Simulation summary

compound; symmetry; case; theory; remark; result; experiment
Ir1 Nb2 Si2; C2/m; neutral H at an interstitial site, 30-atom cell; r2SCAN+SOC; -; N(E) within ~0.4 eV of EF 0.435 states/eV per atom; -
ordered W0.6875Mo0.3125; Pm; neutral vacant W site (site 1 of 8), 32-atom cell, W-rich; BEEF-vdW; doubtful: it includes the strain energy of another functional's geometry; E_form 3.26 eV; -
Ag2 Mg1 S4 Ti1 (100) surface; I-4; 5.6 Å film; hybrid DFT (HSE06); -; valence band maximum below the vacuum level 6.51 eV; -
Al2 As1 In1 P2 (010) surface; Cm; 10.0 Å film; LAK; -; valence band maximum below the vacuum level 5.83 eV; -
TaW5Mo6; Immm; (001) surface, 20.1 Å film; DFT (r2SCAN); doubtful; N(E) within ~0.2 eV of EF 0.558 states/eV per atom; -
CaAl2Si2-type BaMg2As2 (11-20) surface; P-3m1; 6.7 Å film; DFT (LDA); -; conduction band minimum below the vacuum level 3.07 eV; -
As1 Ca2 Mg1 Sb1 (100) surface; Cmc21; 8.8 Å film; hybrid DFT (HSE06); -; calculated minimum direct energy gap 1.201 eV; -
Ba3 Ir1 O6 (010) surface; C2/m; 12.0 Å film; HISS; not the ground state; calculated bandgap 2.45 eV; -
Br2 F3 Tl5 (010) surface; C2/m; 8.6 Å film; HSE03+SOC; -; calculated minimum direct energy gap 3.269 eV; -
mercuric iodide; I41/amd; free-standing 2D crystal, 2 layers; DFT (LDA); -; calculated minimum direct energy gap 1.580 eV; bulk HgI2 (P42/nmc): band gap 2.15 eV (298 K)
Cu1 Rh1 Sc1 Si2; I-4m2; neutral antisite Si on the Cu sublattice, 25-atom cell, from the pure elements; SevenNet-0 (machine-learned potential); -; E_form 0.38 eV; -
TiTaWAl; -; (110) film, about 12 Å thick, with Ag for the outermost Al; hybrid DFT (HSE06); -; calculated bandgap 0.00 eV; -
Ag2 Al1 Y1 (110) surface; Fm-3m; 11.9 Å film; hybrid DFT (HSE06); -; N(E) within ~0.2 eV of EF 0.406 states/eV per atom; -
Fe4 Ni1 Pt3 (110) surface; P4/mmm; 3.8 Å film; HSEsol; doubtful: it includes the strain energy of another functional's geometry; γ_surf 2.32 J m-2; -
ordered Mg0.25Hg0.75Se0.5Te0.5; Cmm2; S incorporated on the Se sublattice, 1 in 8; N12-SX; -; "calculated widest gap in the density of states around EF 0.724 eV; calculated energy of the lowest unoccupied state relative to the highest occupied state 0.724 eV"; -
CdZnSeTe; Cc; (010) surface, 4.3 Å film; HISS; -; valence band maximum below the vacuum level 6.44 eV; -
Cd1 Mg1 S3 Zn1 (010) surface; Imm2; 7.9 Å film; LDA+U; doubtful: it includes the strain energy of another functional's geometry; γ_surf 0.60 J m-2; -
ordered Sc4AsSe0.5S2.5; Immm; -; PET-OMAD-S (machine-learned potential); -; "aggregate shear-wave velocity VS 3.592 km/s; Debye temperature from elastic constants 452.8 K"; -
TaNbRu4Co2; Pmm2; neutral Ru vacancy (site 3 of 4), 32-atom cell, from the pure elements; DFT (PBEsol); -; E_form 2.50 eV; -
ordered Bi2Mo0.5W0.5O6; C2; -; PET-OMat-S (machine-learned potential); -; mean atomic volume 14.4 A^3/atom; -
Pb6CdTe7; I4/mmm; In substituting for Pb (site 2 of 3), 1 in 12; DFT (r2SCAN); -; "cell length a 4.558 Å; unit-cell parameter c 45.28 Å; mean distance between the dopant and its 6 nearest neighbours 3.227 Å; volume change per atom -0.928 %"; -
Cu3In; I4/mmm; (100) surface, 9.5 Å film; hybrid DFT (HSE06); doubtful: it includes the strain energy of another functional's geometry; γ_surf 1.16 J m-2; -
Lu3Al5O12; Ia-3d; Y substituting for Lu, 1 in 12; DFT (PBEsol); -; "calculated widest gap in the density of states around EF 4.639 eV; calculated energy of the lowest unoccupied state relative to the highest occupied state 4.639 eV"; undoped Lu3Al5O12 (Ia-3d): optical gap 7.28 eV (8 K, host exciton peak)
YScIn2N4; P21/m; (010) surface, 8.3 Å film; hybrid DFT (HSE06); -; calculated minimum direct energy gap 0.902 eV; -
Al1 Cu2 Pt1 Sc4 (11-20) surface; R-3m; 11.5 Å film; DFT (PBEsol); -; calculated bandgap 0.00 eV; -
Co1 Fe5; P-3m1; -; DFT (PBEsol); -; N(E) within ~0.4 eV of EF 1.403 states/eV per atom; -
Heusler MnRh2Al; -; -; PET-OMat-S (machine-learned potential); -; mean atomic volume 13.6 A^3/atom; -
tungsten diphosphide; C2/m; Ag incorporated on the W sublattice, 6.25% Ag; optB88-vdW; -; N(E) within ~0.4 eV of EF 0.356 states/eV per atom; -
Hg3 S4 Sn1 (100) surface; I-42m; 6.0 Å film; hybrid DFT (HSE06); -; calculated minimum direct energy gap 2.694 eV; -
Co1 I4 Rb2; P21/m; neutral Co self-interstitial, 28-atom cell; hybrid DFT (HSE06); doubtful; calculated widest gap in the density of states around EF 0.932 eV; -
Hf2Zr2TiN5; I4mm; -; hybrid DFT (HSE06); -; calculated bandgap 0.00 eV; -
Hg1 S3 Zn2 (100) surface; Imm2; 3.9 Å film; DFT (PBEsol); -; valence band maximum below the vacuum level 5.89 eV; -